compound; symmetry; system; functional; remark; result; lab value
hexagonal La4MgSi3O13; P6_3, No. 173; -; DFT (r2SCAN); -; r2SCAN-BTE phonon thermal conductivity at 300 K, maximised over all directions 1.78 W/m-K; -
MgZnSnO4; Imma; -; DFT (r2SCAN); -; r2SCAN-BTE phonon thermal conductivity at 300 K, maximised over all directions 24.04 W/m-K; -
orthorhombic MgZn2Te3; Imm2, No. 44; -; r²SCAN+rVV10; -; r2SCAN-BTE phonon thermal conductivity at 300 K, maximised over all directions 14.48 W/m-K; -
orthorhombic BaNb2O6; Pbam, No. 55; -; DFT (r2SCAN); -; r2SCAN-BTE phonon thermal conductivity at 300 K, maximised over all directions 7.36 W/m-K; -
tetragonal TbZnSbO; P4/nmm, No. 129; -; DFT (r2SCAN); -; "r2SCAN-BTE phonon thermal conductivity at 300 K, maximised over all directions 3.26 W/m-K; lattice thermal conductivity enhancement on isotopic purification at 300 K (r2SCAN) 0.4 %"; -
Mn3PdS6; C2/m; temperature: 300; DFT (r2SCAN); without scattering by electrons or spins; "r2SCAN-BTE phonon thermal conductivity at 300 K, maximised over all directions 2.30 W/m-K; average lattice thermal conductivity κL at 300 K without isotope scattering (Boltzmann transport equation, r2SCAN) 1.63 W/m-K; lattice thermal conductivity along the a axis at 300 K from the Boltzmann transport equation with r2SCAN 1.26 W/m-K; lattice thermal cond. κ_latt ∥ b (T = 300 K, r2SCAN, Boltzmann eq.) 2.30 W/m-K; phonon thermal conductivity along the c axis at 300 K from r2SCAN Boltzmann transport calculations 1.26 W/m-K"; -
Cd5Te4S; R3m; -; r²SCAN+rVV10; -; "r2SCAN-BTE phonon thermal conductivity at 300 K, maximised over all directions 3.17 W/m-K; κL enhancement of the isotopically pure crystal over natural abundance at 300 K in r2SCAN with van der Waals interactions 0.9 %"; -
PtGeS; Pca21; -; DFT (r2SCAN); -; r2SCAN-BTE phonon thermal conductivity at 300 K, maximised over all directions 25.28 W/m-K; -
wurtzite ZnTe; -; -; r²SCAN+rVV10; -; r2SCAN-BTE phonon thermal conductivity at 300 K, maximised over all directions 17.22 W/m-K; -
monoclinic Mg2ZnTe3; Cc, No. 9; -; DFT (r2SCAN); -; r2SCAN-BTE phonon thermal conductivity at 300 K, maximised over all directions 11.47 W/m-K; -
orthorhombic Ba3In2N4; Pnna, No. 52; -; DFT (r2SCAN); -; r2SCAN-BTE phonon thermal conductivity at 300 K, maximised over all directions 1.44 W/m-K; -
rhombohedral TlZn3GaO6; R3m, No. 160; -; DFT (r2SCAN); -; r2SCAN-BTE phonon thermal conductivity at 300 K, maximised over all directions 19.76 W/m-K; -
CuGeAsS; Pca21; temperature: 300; DFT (r2SCAN); -; "r2SCAN-BTE phonon thermal conductivity at 300 K, maximised over all directions 9.23 W/m-K; average lattice thermal conductivity κL at 300 K without isotope scattering (Boltzmann transport equation, r2SCAN) 8.98 W/m-K; fractional four-phonon contribution to the inverse lifetime of heat-carrying phonons at 300 K from Boltzmann transport theory at the r2SCAN level 10.8 %; thermal-conductivity-weighted median phonon mean free path at 300 K from r2SCAN BTE calculations 141.5 nm; lattice thermal conductivity along the a axis at 300 K from the Boltzmann transport equation with r2SCAN 9.06 W/m-K; lattice thermal cond. κ_latt ∥ b (T = 300 K, r2SCAN, Boltzmann eq.) 8.36 W/m-K"; -
rhombohedral CsPt2S3; R-3m, No. 166; -; DFT (r2SCAN); -; r2SCAN-BTE phonon thermal conductivity at 300 K, maximised over all directions 3.78 W/m-K; -
rhombohedral Sr6MgZr(BO3)6; R-3, No. 148; -; DFT (r2SCAN); -; r2SCAN-BTE phonon thermal conductivity at 300 K, maximised over all directions 2.03 W/m-K; -
NaScSi2O6; C2/c; -; DFT (r2SCAN); -; r2SCAN-BTE phonon thermal conductivity at 300 K, maximised over all directions 6.61 W/m-K; -
hexagonal BaYSi4N7; P6_3mc, No. 186; -; DFT (r2SCAN); -; r2SCAN-BTE phonon thermal conductivity at 300 K, maximised over all directions 11.58 W/m-K; -
orthorhombic Bi2O2S; Pnnm, No. 58; -; r²SCAN+rVV10; -; r2SCAN-BTE phonon thermal conductivity at 300 K, maximised over all directions 2.27 W/m-K; -
monoclinic ordered Hf0.5Zr0.5O2; P2_1/c, No. 14; -; DFT (r2SCAN); -; r2SCAN-BTE phonon thermal conductivity at 300 K, maximised over all directions 17.11 W/m-K; -
monoclinic HfSnO4; P2/c, No. 13; temperature: 300; DFT (r2SCAN); -; "r2SCAN-BTE phonon thermal conductivity at 300 K, maximised over all directions 18.71 W/m-K; average lattice thermal conductivity κL at 300 K without isotope scattering (Boltzmann transport equation, r2SCAN) 16.06 W/m-K; fractional four-phonon contribution to the inverse lifetime of heat-carrying phonons at 300 K from Boltzmann transport theory at the r2SCAN level 2.8 %; thermal-conductivity-weighted median phonon mean free path at 300 K from r2SCAN BTE calculations 76.9 nm; lattice thermal conductivity along the a axis at 300 K from the Boltzmann transport equation with r2SCAN 16.68 W/m-K; lattice thermal cond. κ_latt ∥ b (T = 300 K, r2SCAN, Boltzmann eq.) 12.52 W/m-K"; -
CuAu-ordered In0.5Al0.5As; -; -; DFT (r2SCAN); -; r2SCAN-BTE phonon thermal conductivity at 300 K, maximised over all directions 27.92 W/m-K; -
rock-salt CaO; -; temperature: 300; DFT (r2SCAN); -; "r2SCAN-BTE phonon thermal conductivity at 300 K, maximised over all directions 28.29 W/m-K; average lattice thermal conductivity κL at 300 K without isotope scattering (Boltzmann transport equation, r2SCAN) 29.50 W/m-K; fractional four-phonon contribution to the inverse lifetime of heat-carrying phonons at 300 K from Boltzmann transport theory at the r2SCAN level 10.2 %; thermal-conductivity-weighted median phonon mean free path at 300 K from r2SCAN BTE calculations 33.5 nm; lattice thermal conductivity along the a axis at 300 K from the Boltzmann transport equation with r2SCAN 28.29 W/m-K; lattice thermal cond. κ_latt ∥ b (T = 300 K, r2SCAN, Boltzmann eq.) 28.29 W/m-K"; thermal conductivity 30 W/(m K) (300 K)
CaMgGeO4; Pnma; -; r²SCAN+rVV10; -; r2SCAN-BTE phonon thermal conductivity at 300 K, maximised over all directions 8.73 W/m-K; -
tetragonal AgZn2GaSe4; I-42m, No. 121; -; DFT (r2SCAN); -; r2SCAN-BTE phonon thermal conductivity at 300 K, maximised over all directions 3.14 W/m-K; -